How well do first-principles methods describe wurtzite GaN?

Transverse speed of sound. Calculations give 4.053 km/s with PBEsol+D3(BJ), 4.324 km/s with r2SCAN meta-GGA, 4.208 km/s with vdW-DF-cx, 4.187 km/s with GGA-PBEsol, 3.14 km/s with GFN1-xTB (tight binding), 4.231 km/s with PET-MAD-S 1.6 (machine-learned potential), 4.197 km/s with GGA-PBE, 4.222 km/s with PET-MAD-S 1.6+D3(BJ) (machine-learned potential), 4.375 km/s with HSE06 hybrid DFT, 4.241 km/s with DFT-LDA, 4.057 km/s with MACE-MPA-0+D3(BJ) (machine-learned potential), 4.139 km/s with MACE-MPA-0 (machine-learned potential), 3.803 km/s with SevenNet-0+D3(BJ) (machine-learned potential) and 4.163 km/s with PW91. In the lab it is 4.444 km/s (single crystal, average of measured single-crystal elastic constants) and 4.44 km/s (from the single-crystal elastic constants).